First-principles data

Crystal; Space group; System; Functional; Remark; Result; measured
orthorhombic Zr₂SrBaO₆; Amm2, orthorhombic; -; r2SCAN+rVV10; doubtful; mh* (harmonic average over directions) 1.337 m_e; -
Al3PAs2; Imm2; -; DFT-PBEsol; doubtful; CBM effective mass 0.31 m_e; -
Sc3InN4; Pm-3m; -; DFT-PBE; -; "Hill-averaged Poisson ratio 0.219; aggregate compressional wave velocity VP 8.241 km s⁻¹; aggregate shear-wave velocity VS 4.942 km s⁻¹; Debye temperature from elastic wave velocities 713.3 K"; -
hexagonal Pd₆Ge₂Si; P6̄, hexagonal; [0001]–[112̄0] shear strain: +2.25%; DFT-PBE; -; "density of states within about 0.2 eV of the Fermi energy 0.225 states/eV per atom; strain-induced change in total energy 1.799 meV/atom; τ_shear 1.724 GPa"; -
monoclinic Ta₃HfSi₄; Pm, monoclinic; -; DFT-PBEsol; -; atomic volume 15.4 A^3/atom; -
tetragonal Ge₃Sn₂Se₂Te₃; I4mm, tetragonal; under 2 GPa pressure; DFT-PBE; -; "lattice constant a 4.234 Å; c-axis lattice parameter 30.39 Å; crystal density 6.072 g/cc; mean distance to the closest neighbouring atom 2.808 Å; mean distance d_avg of the 6 nearest atoms from the Ge site 3.007 Å"; -
trigonal Sn₃CuAu₂; P3̄m1, trigonal; -; DFT-PBEsol; -; density of states within about 0.4 eV of the Fermi energy 0.343 states/eV per atom; -
hexagonal AlWZrC; P6̄m2, hexagonal; -; DFT-PBEsol; -; computed E_gap 0.00 eV; -
Ge2SeTe; R-3m; -; RPBE; -; computed E_gap 0.36 eV; -
β-tantalum heminitride; -; -; DFT-PBEsol; -; density of states within about 0.2 eV of the Fermi energy 0.357 states/eV per atom; -
orthorhombic Sr₂SI₂; Ibam, orthorhombic; -; MACE-MPA-0 (machine-learned potential); -; ΔEf -1.90 eV per atom; -
trigonal SnSi₃O₈; P3, trigonal; under 1.5 GPa pressure; DFT-PBE; -; CBM effective mass 0.75 m_e; -
rhombohedral GaCu₂Sr; R3̄m, rhombohedral; -; DFT-PBEsol; -; "density of states within about 0.2 eV of the Fermi energy 0.468 states/eV per atom; mean Fermi velocity ⟨vF⟩ 6.444 10⁵ m/s"; -
tetragonal Cr₂YRbO₆; P4/mmm, tetragonal; uniaxial [100] strain of -3.6%, laterally clamped; HSEsol; -; largest local magnetic moment (spin contribution) 1.772 μB; -
cubic WNi₂Sb; Fm3̄m, cubic; -; DFT-PBE; -; ΔEf 0.40 eV per atom; -
hexagonal Al₉Co₂K; P6/mmm, hexagonal; -; optB88-vdW; -; density of states within about 0.4 eV of the Fermi energy 0.289 states/eV per atom; -
zinc-blende aluminium arsenide; F4̄3m, cubic; -; DFT-r2SCAN; -; ΔEf -0.64 eV per atom; formation enthalpy -116.3 kJ/mol (zincblende, 300 K)
trigonal Mn₂YLaO₆; P3̄m1, trigonal; -; DFT-r2SCAN; -; computed E_gap 0.00 eV; -
zeta-Nb₄C₃; -; -1% uniaxial strain parallel to [112̄0]; DFT-PBEsol; doubtful: the cells may differ in a second way, such as a distortion that only some of them made, so their differences needn't come from the stated change; "c-axis lattice parameter 30.47 Å; crystal density 7.949 g/cc; mean distance to the closest neighbouring atom 2.173 Å; shortest bond length from Nb to its first coordination sphere 2.141 Å; largest Nb–ligand distance in the first coordination shell 2.237 Å; mean transverse strain ε_trans 0.290 %"; unstrained Nb4C3 (laitakarite type, R-3m): a = 3.14, c = 30.1 Å
tetragonal Ti₂SrPbO₆; P4mm, tetragonal; using the BaSrTi₂O₆ cell parameters; DFT-PBEsol; -; computed direct band gap 2.369 eV; -
BO2N; -; sheet, -1% uniaxial strain in its plane, at right angles to a shortest lattice vector; SevenNet-0 (machine-learned potential); -; frequency of the lowest Γ-point optical mode (negative values denote imaginary frequencies) -598.1 1/cm; -
orthorhombic VWZr₂O₈; Cmmm, orthorhombic; -; WC; -; ΔEf -2.92 eV per atom; -
GeBi₂Te₄; -; 2D form; DFT-r2SCAN; doubtful; valence band maximum below the vacuum level 5.40 eV; -
beta-plumbous fluoride; -; [110]–[001] shear strain: +3%; DFT-PBE; -; computed E_gap 4.42 eV; unstrained PbF2 (Fm-3m): band gap 5.84 eV (298 K, reflectance)
trigonal NaInCl₄ (sodium tetrachloroindate); P3m1, trigonal; -; GW (G₀W₀@PBE); -; computed direct band gap 1.170 eV; -
monoclinic GeSi₃O₈; C2, monoclinic; -; rSCAN; doubtful: it includes the strain energy of another functional's geometry; ΔEf -2.74 eV per atom; -
rhombohedral AgNO₃ (lunar caustic); R3̄c, rhombohedral; using the NaNO₃ cell parameters; MACE-MPA-0 (machine-learned potential); -; single-crystal elastic constant C44 10.39 GPa; -
orthorhombic Hf₂PbBaO₆; Amm2, orthorhombic; -; DFT (LDA); -; ΔEf -3.26 eV per atom; -
K3Sb2Cl9; P321; +1.5% biaxial strain in the (0001) plane; DFT-r2SCAN; -; "lattice constant a 7.633 Å; c-axis lattice parameter 9.121 Å; crystal density 2.453 g/cc; mean distance to the closest neighbouring atom 2.729 Å; shortest bond length from K to its first coordination sphere 3.083 Å; largest K–ligand distance in the first coordination shell 3.486 Å"; -
monoclinic GaInSSe; Pm, monoclinic; uniaxial [100] strain of +1.5%, laterally clamped; DFT (LDA); -; mh* (harmonic average over directions) 0.141 m_e; -
rhombohedral Pt₃FeHf₂; R3̄m, rhombohedral; -; DFT-PBE; doubtful: it includes the strain energy of another functional's geometry; ΔEf -0.69 eV per atom; -
cubic barium metatitanate; -; -; DFT-PBE; -; computed direct band gap 1.943 eV; band gap 3.41 eV (thermal gap from high-temperature equilibrium conductivity (above 600 C), conductivity minimum vs PO2)